{"formula": "KNa2SbS4(0 0 1) surface", "sg": "I-42m, no. 121", "case": "3.9 Å film", "xc": "r2SCAN meta-GGA", "theoretical minimum direct band gap [eV]": 2.932}
{"formula": "ZrO2", "case": "(100)-oriented film, about 8 Å thick, with S for the outermost O", "xc": "HSE06@PBE", "theoretical minimum direct band gap [eV]": 3.124}
{"formula": "Ge5Si(0 1 0) surface", "sg": "Imm2, no. 44", "case": "18.0 Å film, hydrogen-capped", "xc": "DFT (PBE)", "theoretical minimum direct band gap [eV]": 0.845}
{"formula": "LiGaO2(0 0 1) surface", "sg": "P41212, no. 92", "case": "6.4 Å film", "experiment": "bulk LiGaO2 (Pna21): band gap 5.2 eV", "xc": "HSE06@PBE", "theoretical minimum direct band gap [eV]": 4.381}
{"formula": "YIn2N3", "sg": "Immm, no. 71", "xc": "PBE0@PBE", "theoretical minimum direct band gap [eV]": 2.245}
{"formula": "MoSeTe", "sg": "Pm, no. 6", "case": "ultrathin sheet, 1 layer", "xc": "HSE06 hybrid DFT", "theoretical minimum direct band gap [eV]": 1.852}
{"formula": "WMoSe4", "sg": "Pmma", "experiment": "WMoSe4 (alloy, P63/mmc): smallest direct gap 1.56 eV (optical absorption at room temperature)", "xc": "HSE06 hybrid DFT", "theoretical minimum direct band gap [eV]": 1.614}
{"formula": "baddeleyite-type NbNO(0 0 1) surface", "sg": "P21/c, no. 14", "case": "10.3 Å film", "experiment": "NbNO (P21/c): band gap 2.1 eV (film)", "xc": "DFT (PBE)", "theoretical minimum direct band gap [eV]": 1.685}
{"formula": "AlHfN2F(11-20) surface", "sg": "P-6m2, no. 187", "case": "8.3 Å film", "xc": "optB88-vdW", "theoretical minimum direct band gap [eV]": 0.469}
{"formula": "Sc2Ge2S5", "sg": "P-3m1, no. 164", "xc": "rev-vdW-DF2", "theoretical minimum direct band gap [eV]": 0.971}
{"formula": "GeSb2Te4", "sg": "R3m, no. 160", "case": "ultrathin sheet, 1 layer", "xc": "HSE06 hybrid DFT", "theoretical minimum direct band gap [eV]": 0.746}
{"formula": "beta-Si3N4(0001) surface", "sg": "P63/m, no. 176", "case": "7.3 Å film", "experiment": "bulk Si3N4 (γ, spinel, Fd-3m): band gap 5.05 eV (direct)", "xc": "HSE06@PBE", "theoretical minimum direct band gap [eV]": 3.263}
{"formula": "Pb3SSeTe", "sg": "P3m1", "xc": "DFT-LDA", "theoretical minimum direct band gap [eV]": 0.201}
{"formula": "anhydrite II (CaSO4)", "xc": "MS2", "theoretical minimum direct band gap [eV]": 7.098}
{"formula": "ZB GaAs(1 1 0) surface", "case": "8.0 Å film", "experiment": "bulk GaAs (cubic, F-43m): band gap 1.42 eV (direct)", "xc": "WC", "theoretical minimum direct band gap [eV]": 1.336}
{"formula": "R8 Ge(10-10) surface", "sg": "R-3, no. 148", "case": "9.3 Å film, hydrogen-capped", "xc": "RPBE", "theoretical minimum direct band gap [eV]": 0.913}
{"formula": "K4ZnP2(11-20) surface", "sg": "R-3m, no. 166", "case": "11.3 Å film", "xc": "HSE06@PBE", "theoretical minimum direct band gap [eV]": 1.165}
{"formula": "zinc-blende GaN", "sg": "F-43m", "case": "(110) surface, 6.4 Å film", "experiment": "bulk GaN (cubic, F-43m): band gap 3.3 eV", "xc": "GLLB-SC", "theoretical minimum direct band gap [eV]": 3.474}
{"formula": "ordered Mg0.8Cd0.2Se(11-20) surface", "sg": "R3m, no. 160", "case": "6.4 Å film", "xc": "DFT (PBE)", "theoretical minimum direct band gap [eV]": 2.313}
{"formula": "In2TeSe", "sg": "R3m", "xc": "rev-vdW-DF2", "remark": "doubtful: the gap is so narrow that the bands may be crossed or inverted", "theoretical minimum direct band gap [eV]": 0.076}
{"formula": "PbO", "sg": "Pmn21, no. 31", "case": "ultrathin sheet, 2 layers", "experiment": "bulk PbO (P4/nmm): smallest direct gap 2.84 eV (300 K, optical absorption)", "xc": "HSE06@PBE", "theoretical minimum direct band gap [eV]": 3.049}
{"formula": "Si-I", "experiment": "smallest direct gap 3.35 eV (diamond structure, at Gamma point)", "xc": "rSCAN", "theoretical minimum direct band gap [eV]": 2.741}
{"formula": "Ga2AlNAs2(1 0 0) surface", "sg": "Imm2, no. 44", "case": "3.7 Å film", "xc": "DFT (PBEsol)", "theoretical minimum direct band gap [eV]": 0.378}
{"formula": "SiO2", "case": "(100)-oriented film, about 8 Å thick, with Se for the outermost O", "xc": "DFT (PBE)", "theoretical minimum direct band gap [eV]": 3.601}